Computed values

PET-MAD-S 1.6 (machine-learned potential) predicts that delafossite InCuO2 (biaxial ε_∥ = +0.8%, (10-10) plane) has an atomic volume of 14 Å³/atom. In the lab, unstrained InCuO2 (R-3m) shows a volume of 13.60 Å³/atom (diffraction).
DFT (PBE) gives PbZnSe2 (space group P3m1) a harmonic mean of the directional hole effective masses of 0.484 m_0.
DFT (PBEsol) gives WPdSr2O6 (space group Fm-3m) a D(E) averaged from about 0.2 eV below to about 0.2 eV above E_F of 0.296 states/eV per atom.
DFT-LDA predicts that SnTiSe4 (space group P3m1) (biaxial ε_∥ = -1%, (0001) plane) has a strain energy per atom of 2.075 meV per atom and a half-trace of the in-plane stress tensor (compression negative) of -1.477 GPa.
DFT (PBE) predicts that GaAl2P3 (space group P3m1) has a D_calc of 2.874 g/cc, an average nearest-neighbor distance of 2.382 angstrom, a cell parameter a of 3.893 angstrom, a unit-cell edge length c of 9.534 angstrom and a mean bond length between the Al site and its 4 nearest neighbours of 2.383 angstrom.
DFT (r2SCAN) gives ZrAl2BaO6 (space group R32) a theoretical VBM–CBM gap of 3.5 eV.
WC gives L12 Ag3Au (space group Pm-3m) an enthalpy of formation of 0.0 eV atom⁻¹.
PET-MAD-S 1.6 (machine-learned potential) predicts that 4H-Ge (initialized in the P63/mmc phase) has a bulk modulus K of 60 GPa. In experiments on Ge (phase not stated), the bulk modulus is 75.4 GPa (273 K, cubic, from single-crystal elastic constants).
DFT (PBE) gives ZnY2O4 (space group R3m) (under biaxial strain of -4.5% in the (11-20) plane, other dimensions fixed) an electron effective mass of 0.41 m_0.
DFT (PBEsol) predicts that ZrPtSi (space group Pnma) (+3% biaxial strain in the (001) plane, other dimensions held) has a softest optical mode frequency at q = 0 (negative if unstable) of 65.34 cm^-1.
HSE06@PBE predicts that cubic GeTe (space group Fm-3m) has a theoretical VBM–CBM gap of 0.4 eV. When GeTe (R3m) is measured, the optical gap is 0.8 eV (crystalline, approximate absorption edge, probably Burstein-shifted above the true gap).
DFT (r2SCAN) gives WHf3O8 (space group C2/m) a mean bond length between the Hf site and its 6 nearest neighbours of 2.079 angstrom.